Q: What does GGA-PBEsol give for YAu<sub>4</sub>Sn [#191]?
A: The bulk modulus B<sub>0</sub> is 109 GPa.

Q: What does PET-OMat-S (machine-learned potential) give for hexagonal Mn<sub>3</sub>Ge (-2.4% biaxial strain parallel to (11-20)) (remark: without LO-TO splitting)?
A: The maximum zone-center phonon frequency (no LO-TO splitting) is 330 cm⁻¹.

Task: estimate the PET-OMAD-S (machine-learned potential) result for Ca<sub>2</sub>Zn<sub>2</sub>SiGe [#187].
Answer: elastic stiffness constant C<sub>44</sub> 38.82 GPa, Poisson's ratio (Voigt–Reuss–Hill average) 0.187, longitudinal acoustic velocity (polycrystalline average) 5.160 km s⁻¹, polycrystalline shear wave velocity 3.203 km s⁻¹ and θ<sub>D</sub>^el 383.2 K

Task: estimate the PBEsol+DMFT result for Zr<sub>3</sub>Ti<sub>3</sub>Al<sub>2</sub>Si [#189].
Answer: theoretical bandgap 0.0 eV

Q: What does PET-OMat-S (machine-learned potential) give for WCo<sub>2</sub>B<sub>4</sub> [#71]?
A: The lowest q = 0 optical phonon frequency ν<sub>opt</sub> (minus sign if imaginary) is 140.4 cm⁻¹.

Experimentally, CsTaN2 (Fd-3m) has a band gap of 2.2 eV (powder, diffuse reflectance).
Q: What does LAK give for CsTaN<sub>2</sub> [#122]?
A: The theoretical bandgap is 2.7 eV.

Q: What does PET-OMat-S (machine-learned potential) give for MgCd<sub>2</sub>ZnSe<sub>4</sub> [#111] (remark: without LO-TO splitting)?
A: The maximum zone-center phonon frequency (no LO-TO splitting) is 271 cm⁻¹.

Q: What does r²SCAN give for KLa<sub>2</sub>NbO<sub>6</sub> [#12] (-1.5% biaxial strain parallel to (010))?
A: The volume is 15 A^3/atom.

Q: What does HSE06+D3(BJ) give for P<sub>4</sub>Se<sub>3</sub> [#62]?
A: The theoretical lowest direct bandgap is 2.139 eV.

Task: estimate the r²SCAN result for Ga4P2AsSb [P3m1].
Answer: a 3.999 Å, c 13.23 Å, density ρ 4.872 g cm⁻³, mean nearest-neighbor separation 2.415 Å, minimum first-shell coordination distance d<sub>min</sub> of P 2.358 Å and longest P bond length in the first coordination shell 2.424 Å

Q: What does PET-OMat-S (machine-learned potential) give for Ag<sub>3</sub>VS<sub>3</sub>Se [#160]?
A: The bulk modulus B<sub>0</sub> is 24 GPa.

Task: estimate the HISS result for CdZnTe<sub>2</sub> [#115].
Answer: volume 32 A^3/atom

Task: estimate the DD-RSH-CAM result for Gd<sub>3</sub>CuAg<sub>2</sub>O<sub>6</sub> [#12].
Answer: total magnetic moment per atom 1.8 μ_B/atom

Q: What does PBEsol+D3(BJ)-ATM give for BeCdO<sub>2</sub> [#122] (12 GPa)?
A: The static dielectric constant is 11.

Task: estimate the SCAN result for Cr3WSb8 [P422] (remark: doubtful: it includes the strain energy of another functional's geometry).
Answer: heat of formation 0.1 eV atom⁻¹

Q: What does GGA-PBEsol give for Ag2CuSbSe4 [I-42m]?
A: The volume is 25 A^3/atom.